| formula | symmetry | case | theory | volume [Å^3/atom] | experimental value |
|---|---|---|---|---|---|
| Al2Si2O7 | C2/m | - | r2SCAN | 10 | - |
| inverse spinel SnMg2O4 | Imma, No. 74 | - | rigid-ion Morse (force field) | 12 | - |
| Cs4AuI2Cl | P2/m | - | PBEsol+D3 | 48 | - |
| ordered AlSb0.75As0.25 | R-3m, No. 166 | - | HSE06 | 22 | - |
| BeZnI4 | I222 | - | SevenNet-l3i5+D3(BJ) (machine-learned potential) | 34 | - |
| ZnCd5SeS3Te2 | Cm, No. 8 | - | Stillinger-Weber (force field) | 27 | - |
| SnCdRb2Br6 | R3, No. 146 | - | PET-MAD-S 1.6 (machine-learned potential) | 35 | - |
| InAgSeS | I2_12_12_1, No. 24 | - | SOGGA | 25 | - |
| hexagonal WC | - | - | PBEsol | 10 | volume = 10.38 Å³/atom (300 K, diffraction) |
| AlSiCN | P3m1, No. 156 | +3% biaxial strain parallel to (11-20) | PET-OMAD-S+D3(BJ) (machine-learned potential) | 11 | - |
| NiTiZr2 | P4/mmm, No. 123 | - | HSE06 | 18 | - |
| AgLa5 | P4/mmm, No. 123 | +2% biaxial strain parallel to (110) | r2SCAN | 34 | - |